Computed values

compound & symmetry & case & functional & remark & result & lab value \\
\hline
tetragonal Cs2TaOI5 & I4mm, no. 107 & - & HSE06 & - & formation energy from the elements -1.47 eV atom⁻¹ & - \\
tetragonal Sr2NiO2Br2 & I4/mmm, no. 139 & non-spin-polarized & r²SCAN+D3(BJ) & doubtful: it includes the strain energy of another functional's geometry & total energy relative to the FM-initialised calculation 99.99 meV per Ni atom & - \\
BaAl2TiO6 & P21/c & at 2.5 GPa & r2SCAN & - & theoretical direct band gap 3.457 eV & - \\
orthorhombic ordered W0.75Mo0.25O3 & Pmmm, no. 47 & (010) plane strained biaxially by +1.6% & PBEsol & doubtful: the gap is so narrow that the bands may be inverted & conduction-band effective mass 0.22 m_0 & - \\
triclinic C2H6N10O2 & P-1, no. 2 & external pressure of 4.5 GPa & HSE06+D3 & doubtful: two programs disagree under rVV10 & hole conductivity effective mass (directional harmonic mean) 2.759 m_0 & - \\
rhombohedral La2SiBr2 & R-3m, no. 166 & - & optB88-vdW & doubtful: the gap is so narrow that the bands may be inverted & hole conductivity effective mass (directional harmonic mean) 0.741 m_0 & - \\
RbCaSbBr6 & P-31c & - & PBEsol & - & volume per atom 38.4 Å3/atom & - \\
tetragonal Ce2CuO4 & I4/mmm, no. 139 & - & LDA & - & average DOS within approximately ±0.2 eV of the Fermi level 1.714 states/eV per atom; degree of spin polarisation around EF 69.04 %; largest local spin magnetic moment μ_spin 0.488 μ_B & - \\
tetragonal Co2Pd2Mn & I4mm, no. 107 & - & r²SCAN+SOC & - & net magnetic moment μ 1.59 Bohr magnetons per atom & - \\
tetragonal Rb2ZnSnTe4 & I-42m, no. 121 & under uniaxial strain of -1.5% in the [001] direction, other dimensions fixed & SevenNet-l3i5 (machine-learned potential) & - & strain energy per atom 1.056 meV atom⁻¹; uniaxial normal stress (compression negative) -0.609 GPa & - \\
tetragonal Pb2IrO4 & I4/mmm, no. 139 & - & OFR2 & - & formation energy from the elements -0.88 eV atom⁻¹ & - \\
tetragonal Cs2TlCl5 & I4mm, no. 107 & - & r2SCAN & - & formation energy from the elements -1.62 eV atom⁻¹ & - \\
tetragonal CsRbOsO4 & I-4, no. 82 & - & DD-r²SCANH & - & theoretical energy band gap 4.97 eV & - \\
Fe5Hg & Cmmm & - & MACE-MPA-0 (machine-learned potential) & - & formation energy from the elements 0.27 eV atom⁻¹ & - \\
monoclinic Pb3Sn2HgTe6 & C2/m, no. 12 & - & BEEF-vdW & - & average DOS within approximately ±0.4 eV of the Fermi level 0.285 states/eV per atom & - \\
wurtzite-stannite Cu2ZnSnS4 & - & external pressure of 4 GPa & r2SCAN & - & median of the energy distribution of optical transitions 5.029 eV & - \\
HfAuZn4 & P6/mmm & -2.4% uniaxial strain along [0001] & HSE12 & - & average DOS within approximately ±0.2 eV of the Fermi level 0.260 states/eV per atom & - \\
tetragonal KSrAs & P4/nmm, no. 129 & - & DD-RSH-CAM & - & theoretical energy band gap 1.72 eV & - \\
tetragonal V2FeNi3 & P4/mmm, no. 123 & - & PBEsol & - & elastic stiffness c44 146.6 GPa; Voigt-Reuss-Hill Poisson ratio ν_VRH 0.305; speed of sound (longitudinal, polycrystalline) 6.531 km/s; S-wave velocity of the polycrystalline material 3.458 km/s; Debye temperature (elastic) 514.7 K & - \\
monoclinic CsK2Cr3Te6 & C2/m, no. 12 & magnetic moments reversed on every other (001) plane & HSE06 & - & theoretical energy band gap 0.91 eV & - \\
rhombohedral Ti2Nb2CrN5 & R3m, no. 160 & - & HSE06 & - & largest local spin magnetic moment μ_spin 2.474 μ_B & - \\
TiAu4 & I4/m & +2% biaxial strain in the (001) plane & optPBE-vdW & - & volume per atom 17.7 Å3/atom & - \\
PdCoO2 delafossite & - & +1.5% shear deformation between [1-100] and [0001] & r²SCAN+rVV10 & - & theoretical energy band gap 0.00 eV & unstrained PdCoO2 (R-3m): band gap = 0 eV (a metal, no gap) \\
tetragonal Ba2GaNbO6 & P4/mmm, no. 123 & under uniaxial strain of -2.4% in the [100] direction & r²SCAN+D3(BJ)-ATM & doubtful & hole conductivity effective mass (directional harmonic mean) 1.441 m_0 & - \\